Calculated properties

We ran r2SCAN+D3(BJ) on Sb2I2F11 (C2, monoclinic) and found that its lattice constant b is 8.479 angstrom, its ρ is 4.545 g/cm3, its average nearest-neighbor distance is 1.988 angstrom and its β (conventional cell) is 108.8 degrees. In experiments on it, a = 13.283, b = 8.314, c = 5.571 Å (single crystal, single-crystal X-ray diffraction, on the paper's own axes). In experiments on Sb2I2F11 (phase not stated), the density is 3.92 g/cm³ (X-ray density, single crystal X-ray diffraction).
When Fe7Pd (Cmmm) (+2% uniaxial strain along [100], other dimensions held) is calculated with DFT (LDA), the DOS within ~0.2 eV of EF is 0.948 states/eV per atom, the near-EF spin polarization is -5.62 % and the highest spin magnetic moment among all atomic sites is 2.733 μB.
We ran PET-OMat-S (machine-learned potential) on In2CN (R-3m) (on the lattice of Sc2CN) and found that its elastic modulus C44 is 101.8 GPa, its Poisson's ratio νH in the Hill approximation is 0.296, its vL (polycrystal) is 6.442 km/s, its vt (polycrystal) is 3.469 km/s and its Debye temperature derived from elastic moduli is 500.9 K.
When PtNiCu2 (R-3m, rhombohedral) is calculated with DFT (PBEsol), the V/N is 12.3 Å³/atom.
When LiScO2 (R-3m, rhombohedral) is calculated with DFT (PBEsol), the V/N is 10.0 Å³/atom.
We ran MACE-MPA-0 (machine-learned potential) on ZrWN2 (P-3m1, trigonal) (remark: without LO-TO splitting) and found that its top zone-centre optical mode is 450 1/cm.
When NaMnF3 (Pm-3m, cubic) is calculated with DFT (PBE), the highest spin magnetic moment among all atomic sites is 4.498 μB.
When Zr2GeSiS8 (Pmmm, orthorhombic) is calculated with DFT (PBEsol), the V/N is 20.7 Å³/atom.
We ran DFT (PBE) on TiBiFe2O6 (R3, rhombohedral) (+1.12% shear strain between [11-20] and [0001]) (remark: not the ground state) and found that its DOS within ~0.2 eV of EF is 0.565 states/eV per atom, its near-EF spin polarization is -99.98 %, its highest spin magnetic moment among all atomic sites is 3.812 μB, its strain energy is 0.189 meV/atom and its shearing stress is 0.447 GPa.
When Al4P2AsSb (Pmm2, orthorhombic) (-1.5% uniaxial strain along [001]) is calculated with DFT (PBE), the V/N is 23.5 Å³/atom.
When GeSi3 (Cm, monoclinic) is calculated with DFT (PBE), the calculated smallest direct gap is 0.412 eV.
We ran rigid-ion Morse (force field) on Mg2GeSiO6 (R3, rhombohedral) and found that its Voigt–Reuss–Hill shear modulus is 88.37 GPa, its polycrystalline Young's modulus (Hill) is 230.2 GPa, its elastic modulus C11 is 382.3 GPa, its elastic modulus C12 is 158.6 GPa, its elastic modulus C13 is 88.75 GPa and its elastic modulus C33 is 327.3 GPa.
We ran SevenNet-0 (machine-learned potential) on In4PAsSb2 (R3m) and found that its V/N is 32.2 Å³/atom.
When a sheet of HfSSe is calculated with DFT (r2SCAN), the electron affinity is 4.95 eV.
When Hf2MoCN2 (P3m1) (-1.5% biaxial strain in the (0001) plane) is calculated with PBE+rVV10L, the DOS within ~0.2 eV of EF is 0.342 states/eV per atom, the strain energy is 7.365 meV/atom and the average in-plane stress (tensile positive) is -6.929 GPa.
When Ga3As2Sb (I-4m2) is calculated with MACE-MPA-0 (machine-learned potential), the E_f is -0.27 eV/atom.
We ran DFT (PBE) on Cd3Hg2S3Se2 (R3m) (-1% biaxial strain in the (0001) plane) and found that its lattice strain Δd/d0 of the (0001) planes is 0.832 %.
We ran DFT (r2SCAN) on GeSi5N8 (I-4, tetragonal) and found that its calculated VBM–CBM gap is 4.25 eV.
We ran DFT (PBEsol) on SrHgAsBr (Pmm2) and found that its E_f is -0.92 eV/atom.
When Sr2TiBiO6 (P4/mmm) is calculated with TPSS (remark: doubtful), the DOS within ~0.2 eV of EF is 0.066 states/eV per atom.
When InAlO3 (R3m) is calculated with SevenNet-0+D3(BJ) (machine-learned potential), the softest optical mode frequency at q = 0 (negative if unstable) is 42.32 1/cm.
When Tm2FeGa6Bi2 (P4/mmm, tetragonal) is calculated with DFT (PBE), the a is 4.375 angstrom and the c-axis length is 12.07 angstrom.
When CsO (Immm, orthorhombic) is calculated with HSE06@PBE, the calculated smallest direct gap is 3.337 eV.
We ran DFT (PBEsol) on alpha-CaF2 (+1.2% biaxial strain in the (001) plane) and found that its V/N is 13.5 Å³/atom. Measurements on unstrained CaF2 (Fm-3m) find a volume of 13.59 Å³/atom (diffraction).
When Al2NP (R-3m) is calculated with PET-OMat-S (machine-learned potential), the V/N is 12.0 Å³/atom.
We ran DFT (LDA) on CdPbSbCl (P3m1, trigonal) and found that its DOS within ~0.2 eV of EF is 0.357 states/eV per atom.
We ran PBE+D3(BJ) on lithium formate monohydrate (LiCH3O3) (-1.5% biaxial strain in the (001) plane) and found that its electron effective mass is 2.86 m0.
When tetragonal ZrOS (P4/nmm, tetragonal) (-1.2% biaxial strain in the (110) plane) is calculated with DFT (r2SCAN), the lattice strain Δd/d0 of the (110) planes is 0.875 %.
We ran PET-OMat-S (machine-learned potential) on TiRuPtSi2 (I-4m2, tetragonal) and found that its V/N is 15.4 Å³/atom.
We ran DFT (PBE) on TiPtSi (F-43m, cubic) and found that its calculated smallest direct gap is 1.738 eV.
When Fe4Co (R-3m, rhombohedral) (-3.6% biaxial strain in the (0001) plane) is calculated with EAM (force field), the strain energy is 30.63 meV/atom and the average in-plane stress (tensile positive) is -13.26 GPa.
We ran PBE+D3(BJ) on PdPtS2 (C2/m, monoclinic) and found that its DOS within ~0.2 eV of EF is 0.546 states/eV per atom.